Calculated properties

CaLu2O4 [Pnma]
functional: r2SCAN+rVV10
volumetric mass density: 8.31 g cm⁻³
energy relative to the most stable decomposition products: 23 meV/atom
E_coh: 6.97 eV per atom
experiment: density = 8.09 g/cm³ (CaFe2O4 type, single crystal, X-ray diffraction)

IrRu [Pmma]
functional: DFT-r2SCAN
formation energy per atom: -0.05 eV per atom

ilmenite NaBiO3 [R-3]
functional: DFT-r2SCAN
remark: no self-trapped carrier was found
energy gain on self-trapping of an excess electron: 0.00 eV

BiO6PPb2 [Pnma]
functional: DFT-r2SCAN
calculated bandgap energy: 3.11 eV

Ba2LuIn3O8 [Pmc21]
functional: DFT-HSE06
calculated bandgap energy: 3.68 eV

Cu6GaAl [Fm-3m], (111) surface
functional: DFT-r2SCAN
remark: on the Cu3Al side of (111), nearest to Al and Cu
dissociative chemisorption energy of H2 with fragments on neighbouring sites at the r²SCAN level: -0.04 eV

Ga4NiSc [Cmcm]
functional: DFT-r2SCAN
magnetic moment: 0.00 μB/atom

InTe [Fm-3m], (111) surface
functional: DFT-PBE
workfunction: 3.99 eV

AcPtSn [P21/c], (100) surface
functional: r2SCAN+rVV10
surface energy σ: 0.86 J/m^2

CeRuSn [Pnma]
functional: DFT-r2SCAN
formation energy per atom: -0.58 eV per atom

Y4Ni4I [Immm]
functional: r2SCAN+rVV10
calculated bandgap energy: 0.00 eV

cubic AsB [F-43m]
functional: DFT-r2SCAN
formation energy per atom: -0.10 eV per atom

MoO3-II [P21/m]
functional: r2SCAN+rVV10
V/N: 12.3 Å^3/atom
experiment: MoO3 (Pnma): volume = 12.69 Å³/atom (diffraction)

(001)-oriented Mn3Sb2Tc surface [P-4m2]
functional: RPBE
ΔE_C (RPBE): 3.40 eV
ΔE_CO* (RPBE): -0.74 eV
RPBE adsorption energy of C relative to that of CO: 4.14 eV

As2Ga4Se3 [Imm2]
functional: r2SCAN+rVV10
V/N: 23.9 Å^3/atom

beryllium-doped BP with a dopant concentration of 10^19 cm⁻³, annealed at 600 °C after growth at 1100 °C, an anion share of 0.5 and a hydrogen partial pressure of 10^−1 bar
functional: VASP (PBEsol with hybrid band edges)
remark: in holes, at the solubility limit
log10 of the doping limit in cm⁻³: 18.64

GaInS4Zn [I-4]
functional: r2SCAN+rVV10
V/N: 22.0 Å^3/atom

KMoNaO4 [Pnma]
functional: DFT-r2SCAN
electron polaron level depth (E_CBM − ε_pol): 2.13 eV
energy gain on self-trapping of an excess electron: 0.96 eV
depth of the small electron polaron state localised on molybdenum: 2.13 eV

Si: the Si(001) surface with 3 Ge added, structure 274d1b
functional: DFT-r2SCAN
energy change from the start: -1.28 eV

CaPd3 [Pnma], no spin
functional: DFT-r2SCAN
V/N: 18.1 Å^3/atom

HLaO [Pnma]
functional: vdW-DF-cx
calculated bandgap energy: 3.40 eV

AcRu2 [P6_3/mmc]
functional: DFT-PBE
V/N: 20.2 Å^3/atom

Bi2CuFeO6 [R3]
functional: r2SCAN+U
volumetric mass density: 8.70 g cm⁻³
energy relative to the most stable decomposition products: 40 meV/atom

In2Li2O5Zn [Cm]
functional: DFT-r2SCAN
volumetric mass density: 6.11 g cm⁻³

NpPa3 [Pm-3m]
functional: DFT-PBE
formation energy per atom: 0.10 eV per atom

ordered Zr0.2Ti0.8C [I4/m]
functional: DFT-r2SCAN
formation energy per atom: -0.93 eV per atom

(101)-oriented HfPt2 surface [Pnma]
functional: DFT-r2SCAN
workfunction: 4.49 eV

O2STeU2 [P4mm]
functional: DFT-r2SCAN
V/N: 19.4 Å^3/atom

Al2Ho [P6/mmm]
functional: DFT-r2SCAN
remark: 4f moments left out
magnetic moment: 0.00 μB/atom
experiment: Al2Ho (Fd-3m): saturation moment per atom = 3.06 μB (single crystal, 4.2 K, magnetization)

20 µm thick 3C-BN layer doped at 5 × 10¹⁵ cm⁻³
functional: DFT-PBEsol
energy relative to the constituent binaries: 0.0 meV/atom

H/Si2/CH3 under 3% compressive strain at a hole density of 1.65×10¹³ cm⁻²
functional: DFT-r2SCAN
gate bias: -1.35 V
capacitive effective thickness: 1.71 nm

Al6TbTh2 [P6/mmm]
functional: DFT-r2SCAN
volumetric mass density: 6.32 g cm⁻³
energy relative to the most stable decomposition products: 32 meV/atom
DOS at the Fermi level: 0.43 per eV per atom